DFT results

HSE predicts that Cd₂HgZn₃Te₆ (P3m1, trigonal) has a ΔH_f of -0.54 eV atom⁻¹.
r²SCAN predicts that Al₄BAs₅ (R3m, rhombohedral) has a calculated bandgap of 0.64 eV.
GGA-PBEsol gives La₂Ni₂O₃N (Fmmm, orthorhombic) a net magnetic moment μ of 0.06 μB per atom.
r²SCAN+D3(BJ) predicts that IBr₃ (P1̄, triclinic) (at a pressure of 1 GPa) has a mean atomic volume of 32.5 Å³ per atom.
RS-DDH gives cristobalite-type PNO (I2₁2₁2₁, orthorhombic) (+1.6% uniaxial strain parallel to [100]) a calculated smallest valence-to-conduction band gap at the same k-point of 8.684 eV.
MACE-MPA-0 (machine-learned potential) gives ordered Sn₀.₆Ge₀.₂Si₀.₂ (R3m, rhombohedral) a ΔH_f of 0.10 eV atom⁻¹.
HSE gives BaRh2GeAs (I4mm) (-1.5% biaxial strain in the (001) plane) a density of states N(E) averaged over approximately E_F ± 0.2 eV of 0.315 states/eV per atom, a strain-induced change in total energy of 5.141 meV/atom and a mean in-plane stress σ_∥ (positive = tensile) of -2.735 GPa.
DFT-LDA predicts that HfIrAl (F-43m) (remark: without LO-TO splitting) has a highest-frequency Γ mode without LO–TO splitting of 256 cm-1.
PET-OMAD-S (machine-learned potential) predicts that Hf₃ZrN (Pm3̄m, cubic) has a longitudinal sound speed in the polycrystalline material of 4.242 km s⁻¹, a v_t (polycrystal) of 2.214 km s⁻¹ and a Θ_D (elastic) of 281.8 K.
r²SCAN predicts that TiMoCN (P3̄m1, trigonal) has a mean atomic volume of 10.1 Å³ per atom.
r²SCAN gives HfTiMnPd (P4mm, tetragonal) a density of states N(E) averaged over approximately E_F ± 0.2 eV of 0.611 states/eV per atom and a mean carrier speed at the Fermi energy of 4.285 10⁵ m/s.
When BeTe (F-43m) is measured, the highest zone-centre phonon is 461 cm⁻¹ (film, Raman scattering). r²SCAN gives BeTe (F-43m) (+0.75% shear strain between [110] and [001]) (remark: without LO-TO splitting) a highest-frequency Γ mode without LO–TO splitting of 459 cm-1.
mBJ predicts that InAlO₃ (R32, rhombohedral) has an electron band mass of 0.36 m0.
r²SCAN gives RbNaLiAs (R3m, rhombohedral) (remark: doubtful: the gap is so narrow that the bands may be inverted) an electron band mass of 0.13 m0.
HSE predicts that ordered Zn₀.₅Cd₀.₂₅Hg₀.₂₅S₀.₇₅Se₀.₂₅ (Pm, monoclinic) has a ΔH_f of -0.72 eV atom⁻¹.
r²SCAN gives Cu₂ZnSnO₄ (C2/m, monoclinic) a ΔH_f of -1.26 eV atom⁻¹.
r²SCAN gives MgCoSb (F4̄3m, cubic) a density of states N(E) averaged over approximately E_F ± 0.2 eV of 0.878 states/eV per atom and a mean carrier speed at the Fermi energy of 4.573 10⁵ m/s.
PBEsol+DMFT gives FeWB₄ (Immm, orthorhombic) a calculated bandgap of 0.00 eV.
vdW-DF3-opt1 predicts that Pt₂PdSi (Fmmm, orthorhombic) (remark: doubtful: it includes the strain energy of another functional's geometry) has a ΔH_f of -0.52 eV atom⁻¹.
DFT-LDA gives Cd₄Zn₂SeS₃Te₂ (C2, monoclinic) an electron band mass of 0.07 m0.
HSE gives GeSi₅ (Imm2, orthorhombic) (-1.5% uniaxial strain parallel to [010]) a calculated bandgap of 0.96 eV.
DFT-LDA gives CrAl₃ (I4/mmm, tetragonal) a density of states N(E) averaged over approximately E_F ± 0.4 eV of 0.480 states/eV per atom and a maximum local spin moment of 1.412 μ_B.
Experimentally, unstrained GeS (Pnma) has a smallest direct gap of 1.6 eV (single crystal, room-temperature absorption). r²SCANh gives orthorhombic germanium(II) sulfide (Pnma, orthorhombic) (+1.6% uniaxial strain parallel to [001]) a calculated smallest valence-to-conduction band gap at the same k-point of 1.887 eV.
WC predicts that B2 PdAl has a density of states N(E) averaged over approximately E_F ± 0.4 eV of 0.322 states/eV per atom.
HSE predicts that Ta₂NbSi (Ama2, orthorhombic) ((010) biaxial strain, ε = +0.5%) has a density of states N(E) averaged over approximately E_F ± 0.2 eV of 0.775 states/eV per atom, a strain-induced change in total energy of 0.617 meV/atom and a mean in-plane stress σ_∥ (positive = tensile) of 1.398 GPa.
PET-OMat-S (machine-learned potential) gives CoCrN₂ (P6₃mc, hexagonal) a mean atomic volume of 8.6 Å³ per atom.
PET-OMat-S (machine-learned potential) gives Ti₂IrGe₅ (C222, orthorhombic) a mean atomic volume of 15.9 Å³ per atom.
HSE gives Ca6Si2SO (C2/m) a mean atomic volume of 24.4 Å³ per atom.
GGA-PBEsol predicts that GeTl₂Se₂O₈ (R3̄m, rhombohedral) has a Θ_D (elastic) of 177.1 K.
PET-MAD-S 1.6 (machine-learned potential) predicts that Mg₄GaNbO₈ (F4̄3m, cubic) has a compression modulus of 152 GPa.
HSE predicts that Ba₂Ni₃S₅ (Cmmm, orthorhombic) has a net magnetic moment μ of 0.31 μB per atom.
PET-OMat-S (machine-learned potential) gives Cr₂Tl (I4/mmm, tetragonal) a ΔH_f of 0.55 eV atom⁻¹.